Calculated properties

Ni2PtGa (space group P4/mmm) | r2SCAN | mean atomic volume 12 Å^3/atom
wurtzite LiCl | the relaxation of a second structure type (r2SCAN) | DFT energy gap change upon transition to the B1 (rock-salt) phase 0.61 eV | ΔV/V0 (original phase → B1) -18.3 %
TlSe-type InTlS2 | HSE06 | computed minimum vertical gap between the valence and conduction bands 1.40 eV | computed band gap with SOC 1.18 eV; vs observed: InTlS2 (layered, C2/c): smallest direct gap 2.58 eV (10 K, absorption and reflection spectroscopy); InTlS2 (monoclinic layered, C2/c): band gap 2.23 eV (300 K, optical measurements)
Al3Co2 (space group P-3m1) | r2SCAN | formation energy per atom -0.3 eV atom⁻¹